Calculated properties

Formula & Space group & Case & Functional & Remark & Result & measured \\
\hline
CoNi6N & R-3 & - & r2SCAN meta-GGA & - & ρ 8.68 g/cm3; energy above the convex hull of competing phases 84 meV atom⁻¹; atomization energy per atom 4.60 eV per atom; DOS at the Fermi level 0.74 per eV per atom & - \\
Be2SeS & I-42d, no. 122 & point defect P_S & r²SCAN, against HSE06's band edges & - & acceptor transition level of the dopant relative to the valence-band maximum 1.27 eV; deepest defect level measured from the nearest band edge 1.27 eV & - \\
CuMnS2(1 0 2) surface & I-42d, no. 122 & - & r2SCAN meta-GGA & - & γ_surf 0.59 J/m2 & - \\
Ca8As2S5 & Cmc21, no. 36 & - & r²SCANh & - & ΔH_f -2.09 eV per atom & - \\
Zr4SnB2N2 & P-6m2, no. 187 & - & DFT (PBEsol) & - & ρ 7.33 g/cm3; energy above the convex hull of competing phases 56 meV atom⁻¹; DOS at the Fermi level 0.42 per eV per atom & - \\
CoRu2Zn & P-6m2 & - & r2SCAN meta-GGA & the magnetic order is undecided & net magnetization 0.40 μ_B/atom & - \\
Gd8Lu4Al17Si3O45N3 & P1, no. 1 & - & r²SCAN+U ΔSCF, scaled to measurement & - & predicted lowest Ce³⁺ 4f → 5d excitation energy 2.29 eV & - \\
CaMn6Sn6 & P6/mmm & - & r2SCAN meta-GGA & - & atomic volume 19.7 Å³ per atom & - \\
Mo5As4 & I4/m, no. 87 & point defect H_i & r2SCAN meta-GGA & - & binding energy of a single interstitial H atom -0.55 eV; relaxation volume of one H interstitial 3.6 Å^3; Δμ_tot of the cell upon incorporation of a single H atom 0.00 μ_B & - \\
Li7CuAl8O16 & R-3m, no. 166 & - & r2SCAN meta-GGA & - & hole self-trapping energy 1.23 eV; hole polaron level above the VBM 2.48 eV & - \\
Sc17Co15 & Fm-3m & - & r2SCAN meta-GGA & - & atomic volume 15.9 Å³ per atom & - \\
Ba11Ca7B12N24 & C2/m & (20-1) surface & r²SCAN+rVV10 & - & γ_surf 0.94 J/m2 & - \\
CaB5C2N2H3 & Cm & - & HSE06 hybrid DFT & - & net magnetization 0.00 μ_B/atom & - \\
HfSn2O6 & Pbcn, no. 60 & - & r²SCAN+rVV10 & - & atomic volume 11.9 Å³ per atom & - \\
CoScCrO4(1 1 0) surface & P4122, no. 91 & - & r2SCAN meta-GGA & - & electron work function 4.10 eV & - \\
PrNi5(10-10) surface & P6/mmm, no. 191 & - & RPBE & - & RPBE adsorption energy of C 1.45 eV; RPBE adsorption energy of O -1.38 eV; difference in energy of adsorption (C minus O) at the GGA-RPBE level 2.84 eV & - \\
Y5Cu4Sb3(01-13) surface & P-3m1, no. 164 & - & r2SCAN meta-GGA & - & γ_surf 0.90 J/m2 & - \\
Ca2CdO3(1 0 -1) surface & C2/c, no. 15 & - & r2SCAN meta-GGA & - & ionization potential 4.31 eV & - \\
Mn2FeVN4 & P4/mmm, no. 123 & neutral point defect Vac_N, N-rich limit & r2SCAN meta-GGA & - & E_f 0.31 eV & - \\
Mn2ScNbO6 & R3 & - & r²SCAN+U & - & net magnetization 0.00 μ_B/atom & - \\
Tm2ZrS5 & Pnma, no. 62 & - & HSE06 hybrid DFT & 4f levels left out & theoretical energy band gap 2.08 eV & - \\
molybdenum ditelluride (MoTe2) & P-62c, no. 190 & - & vdW-DF-cx & - & theoretical lowest direct bandgap 1.03 eV & MoTe2 (P63/mmc): smallest direct gap 1.03 eV (room-temperature photoluminescence) \\
Pd19Tl5 & Pmm2, no. 25 & - & r2SCAN meta-GGA & - & atomic volume 16.3 Å³ per atom & - \\
Ca3PbS4 & Cmmm, no. 65 & - & r²SCAN+rVV10 & - & ΔH_f -2.02 eV per atom & - \\